We ran PBE on ordered PtGe0.5Si0.5 (space group Pmc21, No. 26) (+0.75% isotropic strain within the (001) plane) and found that its longest distance from Pt to its first shell of neighbours is 3.014 Å and its strain normal to the (001) plane is -0.734 %.
When Ni4AgCuSn2 (space group R-3m, No. 166) (-1.5% isotropic strain within the (10-10) plane) is calculated with PBE, the density of states within about 0.2 eV of the Fermi level is 0.579 states/eV per atom, the energy relative to the unstrained cell is 2.607 meV/atom and the mean in-plane stress, positive in tension is -1.879 GPa.
We ran PET-OMat-S+D3(BJ) (machine-learned potential) on In3PAs2 (space group P63mc) and found that its shear modulus (Hill average) is 26.19 GPa, its Young's modulus (Hill average) is 67.88 GPa, its elastic constant C11 is 91.89 GPa, its elastic constant C12 is 41.88 GPa, its elastic constant C13 is 30.08 GPa and its elastic constant C33 is 111.3 GPa.
We ran r2SCAN on zinc-blende BP (space group F-43m) and found that its mean electron effective mass is 0.30 electron masses. In the lab, it shows an electron mass of 0.67 m_e (zincblende, 300 K).
When Heusler AuAgZn2 (+2.4% isotropic strain within the (001) plane) is calculated with r2SCAN, the volume is 15.6 Å³ per atom. In experiments on unstrained AuAgZn2 (Fm-3m), the volume is 15.60 Å³/atom (diffraction).
When magnesium titanate (space group Cm, No. 8) is calculated with r2SCAN, the lattice constant a is 13.12 Å, the lattice constant b is 2.992 Å, the lattice constant c is 5.006 Å, the density is 4.061 g/cm³, the mean distance to the nearest neighbour is 1.936 Å and the β of the conventional cell is 90.82 °. Measurements on MgTiO3 (R-3) find a density of 4 g/cm³.
When ordered Zn0.5Cd0.5O (space group P4/mmm, No. 123) (+3.6% isotropic strain within the (100) plane) is calculated with MACE-MPA-0 (machine-learned potential), the volume is 12.5 Å³ per atom.
When ordered AlAs0.5P0.5 (space group P-4m2, No. 115) (+3% uniaxial strain parallel to [001]) is calculated with PET-OMAD-S (machine-learned potential), the volume is 21.8 Å³ per atom.
When tantalum phosphide (space group I41md, No. 109) (-2.4% uniaxial strain parallel to [100]) is calculated with r2SCAN, the lattice constant c is 11.51 Å, the density is 11.26 g/cm³, the mean distance to the nearest neighbour is 2.519 Å, the shortest distance from Ta to its first shell of neighbours is 2.514 Å, the longest distance from Ta to its first shell of neighbours is 2.532 Å and the mean transverse strain is 0.796 %. Measurements on unstrained TaP (NbAs type, I41md) find a = 3.319, c = 11.341 Å. Measurements on unstrained TaP (tetragonal, I41md) find a density of 11.15 g/cm³.
When ordered Zr0.5Ti0.5Si (space group Pmmm, No. 47) (at a pressure of 12 GPa) is calculated with MACE-MPA-0 (machine-learned potential) (remark: doubtful: it relaxed to a cell whose proportions differ from the given one's by over 8%), the volume is 14.7 Å³ per atom.
We ran PBE+D3(BJ) on stannite Cu2CdSnSe4 (space group I-42m) and found that its volume is 24.7 Å³ per atom. In experiments on Cu2CdSnSe4 (I-42m), the volume is 24.26 Å³/atom (diffraction).
We ran optB86b-vdW on ordered W0.5Mo0.5N (space group Pmm2, No. 25) and found that its density of states within about 0.2 eV of the Fermi level is 0.530 states/eV per atom.
We ran GFN1-xTB (tight binding) on ScSn3Si4 (space group Pm-3m) (+0.75% biaxial strain in the (001) plane) and found that its energy relative to the unstrained cell is 2.007 meV/atom and its mean in-plane stress, positive in tension is 2.214 GPa.
When gold(I) chloride (space group P42/ncm, No. 138) is calculated with MACE-MPA-0+D3(BJ) (machine-learned potential), the volume is 25.5 Å³ per atom.
We ran CHGNet 0.3.0 (machine-learned potential) on 4H-germanium and found that its volume is 23.9 Å³ per atom. In the lab, Ge (Fd-3m) shows a volume of 22.64 Å³/atom (298 K, diffraction).
We ran r²SCAN+rVV10 on ordered WS1.25Se0.75 (space group P3m1, No. 156) and found that its calculated smallest direct gap is 1.375 eV.